{"compound": "KOsF6", "space_group": "R-3m", "method": "HSE06 hybrid DFT", "volume per atom [A^3/atom]": 16, "experimental value": "KOsF6 (R-3): volume 15.14 Å³/atom (diffraction)"}
{"compound": "monoclinic LiVS3", "space_group": "Cm", "method": "DFT (PBEsol)", "remark": "without LO-TO splitting", "highest Γ-point phonon frequency [cm⁻¹]": 545}
{"compound": "Ti2VC2Si", "space_group": "P3m1", "method": "DFT-LDA", "remark": "doubtful: it includes the strain energy of another functional's geometry", "heat of formation [eV atom⁻¹]": -0.8}
{"compound": "FePtAl2", "space_group": "P4/mmm", "method": "HSE06 hybrid DFT", "volume per atom [A^3/atom]": 13}
{"compound": "Y2ScPt6Pd3", "space_group": "C2/m", "system": "-0.75% biaxial strain in the (010) plane", "method": "PET-MAD-S 1.6 (machine-learned potential)", "volume per atom [A^3/atom]": 17}
{"compound": "cubic ordered Al0.75In0.25Se", "space_group": "Pm-3m", "system": "uniaxial strain ∥ [110]: +0.8%", "method": "TM", "remark": "doubtful", "DOS near E_F (about ±0.2 eV) [states/eV per atom]": 0.472}
{"compound": "cubic Ni7Ag", "space_group": "Fm-3m", "method": "PBEsol+SOC", "total magnetic moment per atom [μB per atom]": 0.5}
{"compound": "Pd3Au", "space_group": "I4/mmm", "method": "DFT (PBEsol)", "electrical resistivity at 300 K [uOhm cm]": 10}
{"compound": "monoclinic Ta5Cr", "space_group": "C2/m", "system": "under uniaxial strain of +2% in the [001] direction, other dimensions fixed", "method": "HSE06 hybrid DFT", "DOS near E_F (about ±0.2 eV) [states/eV per atom]": 0.834, "E(ε) − E(0) [meV per atom]": 5.856, "uniaxial stress σ (positive in tension) [GPa]": 5.359}
{"compound": "monoclinic NaTlIn2Cl4", "space_group": "P2/m", "method": "DFT (PBEsol)", "average high-frequency dielectric constant": 4.794, "mean long-wavelength refractive index": 2.190}
{"compound": "Co2PtNi", "space_group": "I4/mmm", "system": "-3% biaxial strain in the (100) plane, other dimensions held", "method": "DFT (PBEsol)", "total magnetic moment per atom [μB per atom]": 1.1}
{"compound": "In2NP", "space_group": "R3m", "method": "HSE06 hybrid DFT", "calculated band-gap energy [eV]": 0.0}